First-principles data

## Zr3S5Se (#8)
r2SCAN+D3(BJ) results
volume: 23.3 Å³/atom

## LaPt4Al3 (#166)
hybrid DFT (HSE06) results
volume: 17.6 Å³/atom

## Nb3Ag2 (I4/mmm)
DFT (PBEsol) results
volume: 17.2 Å³/atom

## K2BaMo2O8 (#166), -1% axial strain in the [1-100] direction
MACE-MPA-0+D3(BJ) (machine-learned potential) results
volume: 17.7 Å³/atom

## RbBTiO4 (#216)
PET-OMat-S (machine-learned potential) results
volume: 15.8 Å³/atom

## CdMgPt2Al (#119)
DFT-LDA results
volume: 17.3 Å³/atom

## ordered CdGeP1.5Sb0.5 (#5)
DFT (PBEsol) results
volume: 24.1 Å³/atom

## B2Se2ClF (#38)
DFT-LDA results
volume: 21.5 Å³/atom

## MgSe (#129)
HSE06+D3 results
volume: 23.6 Å³/atom

## La2TeSeCl2 (#25)
HSE06+D3(BJ) results
volume: 33.1 Å³/atom

## MgZn2O3 (#119), -1.5% (110) biaxial strain
PET-MAD-S 1.6 (machine-learned potential) results
volume: 11.7 Å³/atom

## BaZrO3 (#140)
DFT (PBEsol) results
volume: 14.6 Å³/atom
measured: BaZrO3 (Pm-3m): volume 14.73 Å³/atom (diffraction)

## ordered LiIn0.5Al0.5S2 (#121)
r2SCAN+D3(BJ)-ATM results
volume: 20.7 Å³/atom

## Cd3Hg3S2Se4 (#1)
DFT (PBEsol) results
volume: 27.3 Å³/atom

## Al3NPAs (#156)
DFT (PBEsol) results
volume: 17.5 Å³/atom

## TaGe2 (#70)
vdW-DF2 results
volume: 18.1 Å³/atom
measured: TaGe2 (P6222): volume 15.79 Å³/atom (diffraction)